Simulation summary

compound & symmetry & system & theory & remark & result & lab value \\
\hline
Ga3P2As & Imm2 & -1.2% uniaxial deformation along [001] & r²SCAN & - & cell volume per atom 21.2 A^3/atom & - \\
Sr2SnHfO6 & Fm-3m & - & MACE-MPA-0 (machine-learned potential) & - & cell volume per atom 13.9 A^3/atom & - \\
Nb3TaAs2P2 & Pmm2 & (001) biaxial strain, ε = -3.6% & r²SCAN & - & lattice constant a 3.267 Å; unit-cell edge length b 3.274 Å; c 12.04 Å; mass density 8.657 g cm⁻³; average nearest-neighbor distance 2.531 Å; minimum first-shell distance around P 2.511 Å & - \\
TaHfSe4 & P2/m & (100) biaxial strain, ε = +1.2% & PBE+D3(BJ) & - & min. optical phonon freq. at Γ (imag. as negative) 74.49 cm⁻¹ & - \\
zinc-blende AlP & F-43m & - & HSE06 & - & calculated minimum vertical band gap 4.192 eV & smallest direct gap 3.6 eV (298 K, at zone centre) \\
Cs2InScBr6 & Fm-3m & - & r²SCAN & - & cell volume per atom 38.5 A^3/atom & - \\
ordered In0.25Ga0.75S & P3m1 & fixed InGa3Se4 cell & PBE+D3 & - & calculated minimum vertical band gap 0.601 eV & - \\
Heusler InCo2Fe & Fm-3m & (001) biaxial strain, ε = -1.5% & PBE & doubtful & DOS within ~0.2 eV of EF 0.387 states/eV per atom; spin polarisation in the vicinity of the Fermi level 8.84 % & - \\
ordered Sn0.75Si1.25C & P3m1 & - & PET-OMat-S (machine-learned potential) & - & elastic tensor component C11 160.4 GPa; elastic tensor component C12 60.67 GPa; elastic tensor component C13 46.57 GPa; elastic tensor component C33 112.7 GPa; elastic tensor component C44 -95.09 GPa & - \\
Ti2SnPb3O9 & Pmm2 & (010) biaxial strain, ε = +1.2% & PBE & - & strain energy 1.058 meV/atom; direction-averaged in-plane stress σip (positive for tension) 1.203 GPa & - \\
double perovskite barium magnesium tungstate & - & - & WC & - & calculated bandgap 2.84 eV & - \\
AlGa4InN6 & Cm & - & GFN1-xTB (tight binding) & - & cell volume per atom 13.5 A^3/atom & - \\
TiZrHf2O8 & Amm2 & - & PBE & - & calculated minimum vertical band gap 2.878 eV & - \\
CSi7 & Pm & - & GFN1-xTB (tight binding) & - & cell volume per atom 18.9 A^3/atom & - \\
Mo2W2S5Se3 & - & two-dimensional (2D) nanosheet, in-plane uniaxial ε = +1.2%, ⊥ shortest lattice translation & r²SCAN & doubtful & ionization energy 5.48 eV & - \\
h-boron nitride & P63/mmc & (0001) biaxial strain, ε = -1.5% & LDA & - & strain energy 14.71 meV/atom; direction-averaged in-plane stress σip (positive for tension) -18.34 GPa & - \\
AgCo2Ir & P3m1 & - & LDA & doubtful: it includes the strain energy of another functional's geometry & enthalpy of formation 0.29 eV/atom & - \\
magnesium silicon nitride (MgSiN2) & R3m & - & GW (G₀W₀@PBEsol) & - & calculated minimum vertical band gap 2.952 eV & MgSiN2 (Pna21): smallest direct gap 6.35 eV (film, optical transmittance) \\
Bi2ReBa & I-4m2 & - & PBE & - & enthalpy of formation 0.10 eV/atom & - \\
WTaSe4 & P-3m1 & (0001) biaxial strain, ε = +1% & rev-vdW-DF2 & - & calculated bandgap 0.00 eV & - \\
AlIn3Cu4O8 & C2/m & - & PBEsol & - & me* 0.51 m_0 & - \\
h-MgO & P63/mmc & - & HSE06 & - & calculated bandgap 4.84 eV & MgO (Fm-3m): band gap 7.8 eV (direct) \\
LiAuTe & Fddd & - & PET-OMAD-S (machine-learned potential) & - & bulk modulus B0 26 GPa & - \\
Co2LaCeSi2 & P4mm & (001) biaxial strain, ε = -1% & PBEsol & - & calculated bandgap 0.00 eV & - \\
Ni2CoRuSi8 & P2/m & (001) biaxial strain, ε = -3% & r²SCAN & - & DOS within ~0.4 eV of EF 0.236 states/eV per atom; strain energy 24.91 meV/atom; direction-averaged in-plane stress σip (positive for tension) -9.795 GPa & - \\
tungsten disulfide (WS2) & Pa-3 & - & HSE06 & - & calculated bandgap 0.00 eV & WS2 (phase not stated): band gap 1.35 eV (indirect, n-type) \\
VLaO2S & P4/mmm & - & PBE & not the ground state; doubtful & maximum local spin moment 1.298 μ_B & - \\
Zn4CdMgO6 & P3m1 & - & PBE & - & enthalpy of formation -1.55 eV/atom & - \\
ordered Sb2S1.5Se1.5 & Pmc21 & +2.4% uniaxial deformation along [001] & PBEsol+D3 & - & directionally averaged hole effective mass (harmonic mean) 0.582 m_0 & - \\
ScB5N6 & Amm2 & - & revPBE & doubtful & directionally averaged hole effective mass (harmonic mean) 1.328 m_0 & - \\
Sc7Mg & P-6m2 & (0001) biaxial strain, ε = -2.4% & PBEsol & - & DOS within ~0.2 eV of EF 1.888 states/eV per atom & - \\
Au7InO4 & C2/m & - & PBE & - & calculated minimum vertical band gap 0.552 eV & - \\